{"formula": "PdSbAs", "sg": "Pmn21", "case": "+1.6% biaxial strain in the (001) plane", "xc": "r²SCAN-L", "cell volume per atom [Å^3/atom]": 22.2}
{"formula": "PdAg3", "sg": "No. 139", "xc": "r²SCAN+SOC", "cell volume per atom [Å^3/atom]": 16.6}
{"formula": "Nb2S", "sg": "P4/nmm", "xc": "r²SCAN+D3(BJ)", "cell volume per atom [Å^3/atom]": 16.9}
{"formula": "BaAg2Si2", "sg": "I4/mmm", "xc": "WC", "cell volume per atom [Å^3/atom]": 21.2}
{"formula": "YRhPtZn", "sg": "No. 216", "xc": "PBEsol", "cell volume per atom [Å^3/atom]": 16.6}
{"formula": "L12 VPt3", "case": "+2% uniaxial strain along [111]", "xc": "vdW-DF-cx", "cell volume per atom [Å^3/atom]": 14.7, "measured": "unstrained VPt3 (Pm-3m): volume = 14.59 Å³/atom (diffraction)"}
{"formula": "GaAlN2", "sg": "R3m", "case": "+2% biaxial strain in the (10-10) plane", "xc": "PBEsol", "cell volume per atom [Å^3/atom]": 11.2}
{"formula": "Au2MgSiSe2Te2", "sg": "C2", "xc": "PET-OMAD-S+D3(BJ) (machine-learned potential)", "cell volume per atom [Å^3/atom]": 23.9}
{"formula": "Cu2SiS3", "sg": "No. 36", "case": "+0.75% biaxial strain in the (010) plane", "xc": "r2SCAN", "cell volume per atom [Å^3/atom]": 17.6}
{"formula": "In3BP4", "sg": "No. 160", "xc": "GFN1-xTB (tight binding)", "cell volume per atom [Å^3/atom]": 23.1}
{"formula": "CoRh2Zn", "sg": "P4/mmm", "xc": "r2SCAN", "cell volume per atom [Å^3/atom]": 13.2}
{"formula": "BaCd2AgSi", "sg": "No. 107", "xc": "PBEsol", "cell volume per atom [Å^3/atom]": 23.8}